Simulation summary

GdB6 [Pm-3m] was studied in PBE0, where its calculated bandgap energy equals 0.0 eV.
Within DD-r²SCANH with spin-orbit coupling, alpha-K2Hg3Sn2S8 (on the r2SCAN+rVV10 structure) is found to have a calculated bandgap energy of 2.7 eV. Experiment gives it a band gap of 2.39 eV (α, orthorhombic).
Within G0W0@r²SCAN, Cs2CuNbSe4 [Fddd] (on the r2SCAN+rVV10 structure) is found to have a calculated bandgap energy of 2.8 eV.
Rb3Ta2AsS11 [Cc] was studied in vdW-DF-cx, where its calculated bandgap energy equals 1.8 eV. As measured, it has an optical gap of 2.21 eV (powder, electronic absorption spectroscopy).
Within HSE06 with spin-orbit coupling, KAg2PS4 [I-42m] (on the r2SCAN structure) is found to have a calculated bandgap energy of 2.3 eV. Experiment gives it an optical gap of 2.92 eV (at an unstated temperature, from a Tauc plot).
LiZnN [F-43m] (on the r2SCAN structure) was studied in G0W0@r²SCAN, where its calculated bandgap energy equals 2.1 eV. In the lab, it shows a band gap of 1.91 eV (at an unstated temperature).
Within HSE, diamond-cubic Ge [Fd-3m] (on the r2SCAN structure) is found to have a calculated bandgap energy of 0.8 eV.
Mn7SiO12 [I41/acd] was studied in PBE0, where its calculated bandgap energy equals 2.6 eV.